First-principles data

Ta3TiC4 (Pmmm, orthorhombic), -1.5% strain applied along the [010] axis | PW91 (remark: doubtful: the k-mesh, or the interpolation on it, may be too coarse) | DOS within ~0.2 eV of E_F 0.333 states/eV per atom
K2CuFeF6 (P4/mmm, tetragonal) | MS2 (remark: doubtful: it includes the strain energy of another functional's geometry) | formation enthalpy -2.2 eV/atom
ordered Sn0.375Si0.625 (Cmm2, orthorhombic) | DFT-PBEsol | bulk elastic modulus 68 GPa
Cd2InN (Cmcm, orthorhombic), at the lattice parameters of Zn2InN | revPBE | calculated bandgap energy 0.0 eV
CaSrZrSnO6 (P4/mmm, tetragonal) | DFT-PBE | effective mass of electrons 0.33 mₑ
Ti2WNbRu4 (Pmmm, orthorhombic) | DFT-r2SCAN | formation enthalpy -0.4 eV/atom
W3HfS8 (P-6m2, hexagonal), at the lattice parameters of W3VS8 | PBE+D3(BJ) | DOS within ~0.4 eV of E_F 0.125 states/eV per atom
AlGa2PAs2 (Imm2, orthorhombic) | GFN1-xTB (tight binding) | Θ_D (elastic) 322.5 K
Pt2ZnAg (P4/mmm, tetragonal) | DFT-PBE | lowest zone-center optical phonon frequency (negative if imaginary) 87.98 cm^-1
neodymium oxychloride (P4/nmm, tetragonal), at the lattice parameters of NdOBr | DFT-PBEsol | net spin moment 1.0 Bohr magnetons per atom
Sr2Ti2As2OF2 (I4/mmm) | DFT-r2SCAN | DOS within ~0.2 eV of E_F 0.384 states/eV per atom
PdNiGeSi (Pm, monoclinic), under +3.6% shear between [100] and [010] | DFT (LDA) | DOS within ~0.2 eV of E_F 0.261 states/eV per atom | energy relative to the unstrained structure 5.584 meV per atom | shear stress τ 3.676 GPa
MoW2N3 (P-62c, hexagonal), -1% (11-20) biaxial strain | DFT-PBEsol | out-of-plane strain normal to (11-20) 0.726 %
PbTiO2S (Pmm2, orthorhombic) | DFT-PBE (remark: doubtful: it includes the strain energy of another functional's geometry) | formation enthalpy -1.8 eV/atom
ordered W0.5Mo0.5S1.5Se0.5 (P3m1, trigonal), P = 1 GPa | PBE+D3(BJ) | relative volume variation -1.796 %
Co3O4 (Fd-3m) | DFT-PBEsol | v_t (polycrystal) 3.612 km s⁻¹ | Θ_D (elastic) 579.5 K [experiment: Debye temperature = 525 K (298 K, diffraction, neutron temperature factor)]
GaAlO3 (R3c) | DFT-PBEsol | formation enthalpy -2.6 eV/atom
SnMoTe4 (P21/m) | PBE+D3(BJ) | DOS within ~0.4 eV of E_F 0.617 states/eV per atom
AgGaOSe (Pm, monoclinic) | DFT-PBEsol | DOS within ~0.2 eV of E_F 0.186 states/eV per atom
hexagonal Laves phase TiFe2 | DFT-PBE (remark: doubtful) | net spin moment 0.8 Bohr magnetons per atom
TaNbO5 (Pmn2_1, orthorhombic), under uniaxial strain of +3% in the [001] direction, other dimensions fixed | PET-MAD-S 1.6 (machine-learned potential) | energy relative to the unstrained structure 11.59 meV per atom | uniaxial normal stress (compression negative) 8.623 GPa
Heusler Co2FeIn (Fm-3m) | DFT-PBEsol (remark: doubtful) | DOS within ~0.2 eV of E_F 0.341 states/eV per atom | spin polarisation in the vicinity of the Fermi level 23.91 %
MnNi3 (P-6m2, hexagonal) | DFT-r2SCAN | net spin moment 1.5 Bohr magnetons per atom [experiment: MnNi3 (Cu3Au type (L1_2), Pm-3m): saturation moment per atom = 1.02 μB]
Ge3Si3N8 (Pm) | DFT-r2SCAN | mean atomic volume 11 A^3/atom
TiHfCN (P4/mmm, tetragonal), +2.25% equibiaxial strain in (001), other strain components zero | WC | DOS within ~0.2 eV of E_F 0.299 states/eV per atom | ⟨v_F⟩ 6.615 10⁵ m/s | energy relative to the unstrained structure 22.58 meV per atom | half-trace of the in-plane stress tensor (compression negative) 14.38 GPa
zinc telluride (P6_422, hexagonal) | DFT (LDA) (remark: without LO-TO splitting) | highest-frequency Γ mode without LO–TO splitting 214 cm^-1 [experiment: ZnTe (F-43m): highest zone-centre phonon = 176.8 cm⁻¹ (inelastic neutron scattering at room temperature)]
Li2CdSiTe4 (I-4, tetragonal), under +4.5% shear between [100] and [001] | PET-OMAD-S (machine-learned potential) | energy relative to the unstrained structure 2.906 meV per atom | shear stress τ 0.650 GPa
SrAl2ZrO6 (P4/mmm), on the lattice of BaAl2ZrO6 | HSE06@PBE | calculated bandgap energy 3.6 eV
ThFe2H2 (P6/mmm, hexagonal) | DFT-PBEsol | mean atomic volume 11 A^3/atom
Ag2Cl (P-3m1, trigonal) | DFT (LDA) | DOS within ~0.2 eV of E_F 0.163 states/eV per atom | ⟨v_F⟩ 9.243 10⁵ m/s
wurtzite boron arsenide (P6_3mc, hexagonal) | HSE06@PBE | calculated bandgap energy 1.8 eV [experiment: BAs (F-43m): band gap = 1.8 eV (approximate value)]
Sn2BiTaO6 (R-3) | DFT-PBEsol | reciprocal of the direction-averaged inverse hole effective mass 0.554 mₑ